Simulation summary

| crystal | space group | case | functional | remark | result | measured |
|---|---|---|---|---|---|---|
| CrSb | - | slab cut parallel to the (10-10) plane, approximately 10 Å thick, with P on the outermost Sb sites | GGA-PBE | - | N(E) within ~0.2 eV of EF 0.603 states/eV per atom; spin polarisation of the electronic states near the Fermi level 45.48 %; maximum local spin moment 3.070 Bohr magnetons | - |
| Au6SnGe | Pmm2 | Pb substituting for Sn, 1 in 4 | GGA-PBEsol | - | substitution energy E_sub 0.50 eV | - |
| alpha-quartz SiO2 | P3121 | (0001) surface, 7.3 Å film | PET-MAD-S 1.6 (machine-learned potential) | - | surface energy σ 2.54 J m-2 | SiO2 (quartz, P3121): mean surface energy 0.78 J/m² (powder) |
| CoSbS | Pbca | (001) facet, 5.8 Å thick layer | GGA-PBEsol | - | surface energy σ 0.92 J m-2 | - |
| HfWO4 | P4/mmm | neutral O vacancy, 24-atom cell | GGA-PBE | - | mean radial displacement of the defect's first coordination shell (positive outward) -0.132 angstrom; max. displacement of host atoms 0.553 angstrom | - |
| CoNi2Si6 | Immm | - | vdW-DF-C09 | doubtful: it includes the strain energy of another functional's geometry | heat of formation -0.44 eV per atom | - |
| ordered Sn0.25Si0.25Ge0.5 | I-42d | (110) facet, slab thickness 10.3 Å, H-passivated | PBE+D3 | - | IP 4.48 eV | - |
| tetragonal ZrO2 | - | - | GGA-PBE | - | atomic volume 11.5 Å³/atom | volume 11.13 Å³/atom (diffraction) |
| gamma-CuI | F-43m | - | WC | - | calculated band-gap energy 1.48 eV | band gap 3.0 eV |
| ordered PtGe0.5Si0.5 | Pmn2_1 | (100) facet, 5.4 Å thick layer | PW91 | doubtful | N(E) within ~0.2 eV of EF 0.452 states/eV per atom | - |
| ReSTe | P6_3mc | nanosheet, layer count 4 | PBE+D3(BJ) | - | cleavage energy Ecl 0.71 J m-2 | - |
| orthorhombic InS | - | - | PBE0 | - | calculated band-gap energy 2.19 eV | band gap 2.07 eV (orthorhombic, 4.2 K) |